Calculated properties

1. CdZn3Se3Te [P3m1]: PET-MAD-S 1.6 (machine-learned potential) (remark: without LO-TO splitting) top optical phonon 225 cm-1
2. monoclinic Ba2LaNbO6 [C2/m, no. 12], -1% axial strain in the [010] direction: PBEsol (remark: without LO-TO splitting) top optical phonon 755 cm-1
3. GaAlNP [R3m], -1% biaxial strain in the (0001) plane: PBEsol lowest optical phonon at the zone centre (negative if imaginary) 115.4 cm⁻¹
4. cubic Al3Ti [Pm-3m, no. 221], at a pressure of 12 GPa: EAM (force field) volume 15.2 Å³/atom
5. ZrNbAlC [P63mc]: r2SCAN lattice constant a 3.194 Å, lattice constant c 14.33 Å, density 5.854 g/cm³, mean distance to the nearest neighbour 2.393 Å
6. ZnMoO4 [C2/c]: HSE06 theoretical band gap 4.31 eV; vs experiment: ZnMoO4 (wolframite, P2/c): band gap = 3.22 eV
7. 33R-CSi, -0.5% equibiaxial strain in (11-20): PBEsol theoretical smallest direct gap 3.000 eV; vs experiment: unstrained CSi (3C, F-43m): smallest direct gap = 6.0 eV (298 K)
8. monoclinic Ag2CdSe3SiTe [Cm, no. 8]: PBEsol volume 26.2 Å³/atom
9. MnPd [Cmmm]: HSE06 (remark: not the ground state; doubtful: it relaxed to a cell whose proportions differ from the given one's by over 8%) volume 15.7 Å³/atom; vs experiment: MnPd (P4/mmm): volume = 14.84 Å³/atom (diffraction)
10. Be2SeS [Cmmm]: B1WC highest zone-centre vibration of the computed cell 608.9 cm⁻¹, energy of mixing from BeS and BeSe in the P42/mnm structure 6.863 meV/atom
11. orthorhombic B4Ta2V [Immm, no. 71]: PET-OMAD-S (machine-learned potential) energy of formation -0.81 eV/atom
12. orthorhombic Cu2MnSe2SiTe2 [Fmm2, no. 42]: HSE06 net moment 0.62 μB/atom
13. tetragonal Ag2MgSe4Sn [I-42m, no. 121], -0.5% equibiaxial strain in (100): HSE06 volume 27.6 Å³/atom
14. tetragonal Ir3NiSc4 [I4/mmm, no. 139]: r2SCAN theoretical band gap 0.00 eV
15. GaAlS2 [Pnma]: PET-OMat-S (machine-learned potential) shear modulus (Hill average) 17.77 GPa, Young's modulus (Hill average) 41.92 GPa, Poisson's ratio (Hill average) 0.180, longitudinal speed of sound in a polycrystal 3.900 km/s, transverse speed of sound in a polycrystal 2.437 km/s, elastic Debye temperature 283.9 K
16. rhombohedral IrNi3Y2 [R-3m, no. 166]: r2SCAN (remark: without LO-TO splitting) top optical phonon 254 cm-1